Calculated properties

* chalcopyrite MgSiAs2 (I-42d): PET-OMAD-S (machine-learned potential) (remark: without LO-TO splitting) highest-frequency Γ mode without LO–TO splitting 385 cm^-1
* BiSF (P3m1): r2SCAN+D3(BJ) lattice parameter a 4.007 angstrom, c-axis lattice parameter 4.347 angstrom, calculated density 7.142 g/cm³, mean distance to the closest neighbouring atom 2.529 angstrom
* TaNbRu4Rh2 (P4/mmm): r2SCAN electron-phonon resistivity at 300 K 13.6 uOhm cm
* YAP (yttrium orthoaluminate): LDA (remark: doubtful: it includes the strain energy of another functional's geometry) ΔHf -3.73 eV atom⁻¹ [measured: formation enthalpy -1813.4 kJ/mol (perovskite, 298 K)]
* Sr2CdO3 (I4/mmm), pressure: 16 GPa: r2SCAN εs 16.2
* NaLi3Sr2Se4 (Cm): PBEsol (remark: without LO-TO splitting) highest-frequency Γ mode without LO–TO splitting 352 cm^-1
* anti-NiAs-type niobium nitride: AM05 theoretical energy band gap 0.00 eV [measured: NbN (Fm-3m): band gap 0 eV (a metal, no gap)]
* YScCuAg (P4mm): LDA density of states within about 0.2 eV of the Fermi energy 0.737 states/eV per atom, average vF 3.864 10⁵ m/s
* RbTlSe (R3m), same cell size and shape as RbTlS: PBE0 theoretical energy band gap 2.54 eV
* Na2PbGeSe4 (Cm), biaxially strained by +2.25% in the (010) plane: HSE06 theoretical lowest direct bandgap 2.262 eV
* Pt4AgTiCu4 (Pmmm), pressure: 10 GPa: PET-OMat-S (machine-learned potential) V/N 13.6 Å^3/atom
* Ca2Sn3O8 (C2/m), [010] axis strained uniaxially by -1%: r2SCAN (remark: without LO-TO splitting) highest-frequency Γ mode without LO–TO splitting 632 cm^-1
* HfZn3 (P4/mmm): HSEsol+SOC V/N 15.8 Å^3/atom
* MoAl4 (I4/m): r2SCAN density of states within about 0.2 eV of the Fermi energy 0.478 states/eV per atom, unscreened plasma energy averaged over polarisation directions 2.693 eV, ab-plane unscreened plasma frequency 2.745 eV, unscreened plasma frequency along c 2.587 eV, (ρλ)_avg over directions 21.86 10⁻¹⁶ Ω m², ρλ figure of merit for basal-plane transport 20.66 10⁻¹⁶ Ω m²
* HfTiSe4 (P2/m), at 2 GPa: r2SCAN+D3(BJ) theoretical energy band gap 0.00 eV
* HfAl2Mn3 (P4/mmm): LDA density of states within about 0.2 eV of the Fermi energy 1.292 states/eV per atom, spin polarisation in the vicinity of the Fermi level -49.73 %, largest on-site spin moment 2.128 μ_B